Simulation summary

Task: estimate the r2SCAN result for L12 LiAl<sub>3</sub>.
Answer: volume 16.0 Å³ per atom

Task: estimate the PET-OMAD-S (machine-learned potential) result for TaW<sub>3</sub>GeSi<sub>7</sub> in #8 (+4.5% uniaxial strain parallel to [010]).
Answer: energy relative to the unstrained cell 24.50 meV/atom and uniaxial stress, positive in tension 12.57 GPa

Q: What does PBEsol give for MgZnO2 in P3m1 (+0.5% biaxial strain in the (0001) plane) (remark: without LO-TO splitting)?
A: The highest zone-center phonon frequency is 531 cm⁻¹.

Task: estimate the PBEsol result for ordered ZnSe<sub>0.25</sub>S<sub>0.75</sub> in #215.
Answer: calculated band gap 1.79 eV

Task: estimate the PET-MAD-S 1.6 (machine-learned potential) result for ZnSnN2 in R3m.
Answer: shear modulus (Hill average) 64.35 GPa, Young's modulus (Hill average) 167.4 GPa, elastic constant C11 263.9 GPa, elastic constant C12 100.9 GPa, elastic constant C13 69.59 GPa and elastic constant C33 254.4 GPa

Task: estimate the r2SCAN+D3(BJ) result for In<sub>2</sub>NAs in #156 (remark: doubtful).
Answer: mean Fermi velocity 3.661 10⁵ m/s

Task: estimate the GFN1-xTB (tight binding) result for AgBr in F-43m (+1% biaxial strain in the (001) plane).
Answer: volume 31.7 Å³ per atom
Measurements on unstrained AgBr (Fm-3m) find a volume of 24.04 Å³/atom (diffraction).

Q: What does LDA give for Ti<sub>3</sub>NiSi<sub>8</sub> (titanium nickel silicide) in #221 (fixed Co<sub>3</sub>NiSi<sub>8</sub> cell)?
A: The calculated band gap is 0.00 eV.

Task: estimate the PET-OMat-S (machine-learned potential) result for ordered ZnS<sub>0.5</sub>Te<sub>0.5</sub> in #160.
Answer: shear modulus (Hill average) 22.88 GPa, Young's modulus (Hill average) 59.67 GPa, elastic constant C11 87.14 GPa, elastic constant C12 32.84 GPa, elastic constant C13 29.54 GPa and elastic constant C33 99.23 GPa

Task: estimate the GFN1-xTB (tight binding) result for ordered CGe<sub>0.6</sub>Si<sub>0.4</sub> in #8.
Answer: lowest optical phonon at the zone centre (negative if imaginary) 140.3 cm⁻¹

Q: What does PBE0 give for tin dioxide in #152 ((10-10) in-plane biaxial strain of -0.5%) (remark: doubtful: it includes the strain energy of another functional's geometry)?
A: The energy relative to the unstrained cell is -0.229 meV/atom.

Q: What does LDA give for GeBi<sub>4</sub>Te<sub>7</sub> in #164 ((0001) in-plane biaxial strain of -0.5%)?
A: The calculated smallest direct gap is 0.359 eV.
In experiments on unstrained GeBi4Te7 (P-3m1), the band gap is 0.22 eV (0 K, intrinsic conductivity against temperature).

Task: estimate the SCAN result for AgHg<sub>2</sub>GaS<sub>4</sub> (silver mercury gallium sulfide) in #31.
Answer: hole mass (harmonic mean over directions) 0.228 m_e

Q: What does HSE06 give for aluminum thiophosphate in #112 ((001) in-plane biaxial strain of +2.4%)?
A: The calculated band gap is 3.57 eV.

Task: estimate the MACE-MPA-0 (machine-learned potential) result for Lu3LaB in Pm-3m.
Answer: longitudinal speed of sound in a polycrystal 3.172 km/s, transverse speed of sound in a polycrystal 1.982 km/s and elastic Debye temperature 217.5 K

Q: What does PET-OMAD-S (machine-learned potential) give for Pt<sub>3</sub>Zn<sub>7</sub> intermetallic in #229?
A: The volume is 16.6 Å³ per atom.

Task: estimate the GLLB-SC result for a two-dimensional crystal of AlGe2S5Sb (biaxial in-plane strain ε = -0.8%).
Answer: calculated smallest direct gap 1.081 eV

Task: estimate the MACE-MPA-0 (machine-learned potential) result for Ti4AlC2As in P-6m2.
Answer: shear modulus (Hill average) 88.94 GPa, Young's modulus (Hill average) 223.4 GPa, elastic constant C11 281.3 GPa, elastic constant C12 111.8 GPa, elastic constant C13 97.92 GPa and elastic constant C33 211.2 GPa

Q: What does LDA give for BeMnPCl in #8 (remark: doubtful: the gap is so narrow that the bands may be inverted)?
A: The mean electron effective mass is 1.37 electron masses.

Task: estimate the PBEsol result for Hf3WC4 in Pm-3m.
Answer: formation energy -0.73 eV per atom

Task: estimate the PBE+D3(BJ) result for HfZrS4 in P2/m (remark: without LO-TO splitting).
Answer: highest zone-center phonon frequency 329 cm⁻¹

Q: What does r2SCAN give for anatase titanium dioxide?
A: The density is 3.858 g/cm³, the mean distance to the nearest neighbour is 1.937 Å, the lattice constant a is 3.786 Å, the lattice constant c is 9.591 Å and the mean distance from the Ti site to its 6 nearest neighbours is 1.954 Å.
In the lab, TiO2 (I41/amd) shows a density of 3.9 g/cm³ (anatase, theoretical density) and a = 3.787, c = 9.539 Å (powder X-ray diffraction).

Task: estimate the PBE result for La<sub>2</sub>ScAlN<sub>4</sub> (lanthanum scandium aluminum nitride) in #160 (remark: doubtful: the gap is so narrow that the bands may be crossed or inverted).
Answer: calculated band gap 0.09 eV

Q: What does PET-MAD-S 1.6 (machine-learned potential) give for ordered AlP<sub>0.5</sub>As<sub>0.5</sub> in #115 (+3% [001]/[110] shear strain)?
A: The energy relative to the unstrained cell is 3.251 meV/atom and the shear stress is 1.667 GPa.